Computed values

Calculations on orthorhombic Ga2SeTe2 (space group Imm2) with r2SCAN yield a min. optical phonon freq. at Γ (imag. as negative) of 50.70 cm^-1, a lattice thermal conductivity (κxx + κyy + κzz)/3 at room temperature of 5.251 W m⁻¹ K⁻¹ and a directionally averaged lattice thermal conductivity at room temperature without isotope scattering of 5.368 W m⁻¹ K⁻¹.
Calculations on tetragonal Ti5Rh4Cu (space group P4/mmm) with r2SCAN yield a density ρ of 8.101 g/cc, a mean nearest-neighbour distance of 2.658 Å, a cell parameter a of 3.101 Å, a lattice parameter c of 15.23 Å and a mean distance between the copper site and the 8 closest atoms of 2.651 Å.
With r2SCAN, we obtain for VRhCoZn (space group I-4m2) (at 20 GPa) a min. optical phonon freq. at Γ (imag. as negative) of 198.1 cm^-1.
With PET-OMat-S (machine-learned potential), we obtain for monoclinic Be2Ge2P3Sb (space group C2) a modulus of rigidity (Hill average) of 52.53 GPa, a Hill Young's modulus EH of 126.2 GPa, an isotropic Poisson ratio (VRH) of 0.202, a longitudinal sound velocity vl (polycrystalline) of 5.923 km/s, a transverse sound velocity vt of the polycrystalline aggregate of 3.620 km/s and a θD^el of 441.6 K.
With PET-OMAD-S (machine-learned potential), we obtain for Cu3Ge (space group Pm-3m) an atomic volume of 12 Å³ per atom.
With LDA, we obtain for CaCu2Si2 (space group Fmmm) an atomic volume of 15 Å³ per atom. In experiments on CaCu2Si2 (I4/mmm), the volume is 16.32 Å³/atom (diffraction).
With PBEsol+DMFT, we obtain for Ti2CSi (space group P63/mmc) a largest long-lived d-shell local moment in the paramagnetic state of 0.098 μ_B, a largest instantaneous d-electron local moment of 1.562 μ_B and a quasi-particle mass in units of the bare band mass of 1.098.
Calculations on monoclinic Al2Cd4PNO4 (space group Cm) with r2SCAN+D3(BJ) yield a hole eff. mass (directional harmonic avg.) of 0.901 m_0, a max. Γ phonon freq. (computed cell) of 756.2 cm^-1 and an alloy formation enthalpy from the Cmc21 parent compounds Cd2AlNO2 and Cd2AlPO2 of 34.87 meV per atom.
Calculations on rhombohedral ZnPb5MgTe7 (space group R3m) with r2SCAN yield a density ρ of 5.793 g/cc, a mean nearest-neighbour distance of 2.925 Å, a cell parameter a of 4.483 Å, a lattice parameter c of 99.76 Å and a mean distance between the lead site and the 4 closest atoms of 3.184 Å.
With PBEsol+DMFT, we obtain for hexagonal NbTiGe (space group P-62m) a largest long-lived d-shell local moment in the paramagnetic state of 0.125 μ_B, a largest instantaneous d-electron local moment of 1.725 μ_B and a quasi-particle mass in units of the bare band mass of 1.155.
Calculations on ScZrGa4 (space group F-43m) with r2SCAN yield an electron-phonon coupling parameter of 0.143 and an electron MFP at room temperature of 10.64 nm.
Calculations on L21 InPd2Ti with PBEsol yield a single-crystal elastic constant C44 of 70.70 GPa and an isotropic Poisson ratio (VRH) of 0.411.